Simulation summary

HSE06 run on cubic MnAu₂Ga intermetallic (Fm3̄m, No. 225), (110) surface plane, 6.7-Å-thick slab finished: density of states within about 0.2 eV of the Fermi level = 0.336 states/eV per atom, spin polarisation near the Fermi level = 2.82 %, largest spin moment on one atom = 4.544 μB
r2SCAN+SOC run on tetragonal MgAu₇Al₂ intermetallic (I4/mmm, No. 139), (110) surface plane, 8.5-Å-thick slab finished: density of states within about 0.2 eV of the Fermi level = 0.283 states/eV per atom
r2SCAN run on monoclinic LaY₅Bi₆ intermetallic (C2/m, No. 12), (010) surface plane, 20.0-Å-thick slab finished: density of states within about 0.2 eV of the Fermi level = 0.196 states/eV per atom
vdW-DF3-opt1 run on Hf2TiC2 (C2/m), (001) surface, 11.7 Å film finished: density of states within about 0.2 eV of the Fermi level = 0.513 states/eV per atom
LDA run on hexagonal Mn₃Sn intermetallic (P6₃/mmc, No. 194) finished: density of states within about 0.2 eV of the Fermi level = 1.508 states/eV per atom, spin polarisation near the Fermi level = 56.87 %, largest spin moment on one atom = 1.411 μB; vs measured: ordered moment 3 μB (for Mn, by neutron diffraction)
BLYP run on cubic ScPt₂In intermetallic (Fm3̄m, No. 225), (110) surface plane, 4.6-Å-thick slab (remark: doubtful) finished: density of states within about 0.2 eV of the Fermi level = 0.504 states/eV per atom
r2SCAN run on tetragonal NbSn₂ intermetallic (I4/mcm, No. 140), (101) surface plane, 4.3-Å-thick slab finished: density of states within about 0.2 eV of the Fermi level = 0.697 states/eV per atom
HSE06 run on half-Heusler MgPdSb (F-43m), (110) surface, 19.9 Å film finished: density of states within about 0.2 eV of the Fermi level = 0.344 states/eV per atom
HSE06 run on Fe6Co2N (I4/mmm), (101) surface, 12.3 Å film finished: density of states within about 0.2 eV of the Fermi level = 0.183 states/eV per atom, spin polarisation near the Fermi level = 11.24 %, largest spin moment on one atom = 3.213 μB
HSE06 run on tetragonal ScMnPt₂ intermetallic (I4/mmm, No. 139), (100) surface plane, 4.1-Å-thick slab finished: density of states within about 0.2 eV of the Fermi level = 0.400 states/eV per atom, spin polarisation near the Fermi level = -12.28 %, largest spin moment on one atom = 4.590 μB
HSEsol run on tetragonal MoRu₃Al₂ intermetallic (P4/mmm, No. 123), (110) surface plane, 6.3-Å-thick slab finished: density of states within about 0.2 eV of the Fermi level = 0.526 states/eV per atom
PBEsol run on cubic DyPd₂In intermetallic (Fm3̄m, No. 225) finished: density of states within about 0.2 eV of the Fermi level = 2.489 states/eV per atom, mean Fermi velocity = 1.524 10⁵ m/s, spin polarisation near the Fermi level = -79.49 %, largest spin moment on one atom = 4.695 μB
optB86b-vdW run on tetragonal SrRuSb₂ (strontium ruthenium antimonide) (P4/nmm, No. 129) (remark: doubtful) finished: density of states within about 0.2 eV of the Fermi level = 0.402 states/eV per atom
r2SCAN run on hexagonal Mg₃La intermetallic (P6₃/mmc, No. 194), (0001) surface plane, 5.2-Å-thick slab finished: density of states within about 0.2 eV of the Fermi level = 1.042 states/eV per atom
r2SCAN run on cubic RuFeRhGa intermetallic (F4̄3m, No. 216) finished: density of states within about 0.2 eV of the Fermi level = 0.435 states/eV per atom, mean Fermi velocity = 4.416 10⁵ m/s, spin polarisation near the Fermi level = 59.78 %, shear modulus (Hill average) = 111.8 GPa, Young's modulus (Hill average) = 288.4 GPa, elastic constant C11 = 341.7 GPa
r2SCAN+SOC run on orthorhombic SrLa₅In₆ intermetallic (Immm, No. 71), (100) surface plane, 8.3-Å-thick slab finished: density of states within about 0.2 eV of the Fermi level = 0.952 states/eV per atom
PBEsol run on rhombohedral Sc₄PdZnGa₂ intermetallic (R3̄m, No. 166) finished: density of states within about 0.2 eV of the Fermi level = 0.579 states/eV per atom, shear modulus (Hill average) = 45.24 GPa, Young's modulus (Hill average) = 117.1 GPa, elastic constant C11 = 169.6 GPa, elastic constant C12 = 64.41 GPa, elastic constant C13 = 49.54 GPa
HISS run on trigonal MgRh₃In₂ intermetallic (P3̄m1, No. 164) finished: density of states within about 0.2 eV of the Fermi level = 0.193 states/eV per atom
r2SCAN run on Ti2Cu3Si (P63/mmc), (10-10) surface, 8.4 Å film finished: density of states within about 0.2 eV of the Fermi level = 0.499 states/eV per atom, spin polarisation near the Fermi level = 16.58 %, largest spin moment on one atom = 1.171 μB
r2SCAN run on cubic LaYAgZn intermetallic (F4̄3m, No. 216) finished: density of states within about 0.2 eV of the Fermi level = 0.800 states/eV per atom, mean Fermi velocity = 3.740 10⁵ m/s
r2SCAN run on RhPt4 (R-3m), (10-11) surface, 9.5 Å film finished: density of states within about 0.2 eV of the Fermi level = 1.745 states/eV per atom
vdW-DF-cx run on trigonal In₃Sb₂ (indium antimonide) (P3̄m1, No. 164), (101̄0) surface plane, 17.0-Å-thick slab finished: density of states within about 0.2 eV of the Fermi level = 0.251 states/eV per atom
LDA run on Mg4PdAl (I422), (100) surface, 13.4 Å film finished: density of states within about 0.2 eV of the Fermi level = 0.440 states/eV per atom
HSE06 run on Ti4FeNi (P4/mmm), (110) surface, 8.4 Å film finished: density of states within about 0.2 eV of the Fermi level = 0.707 states/eV per atom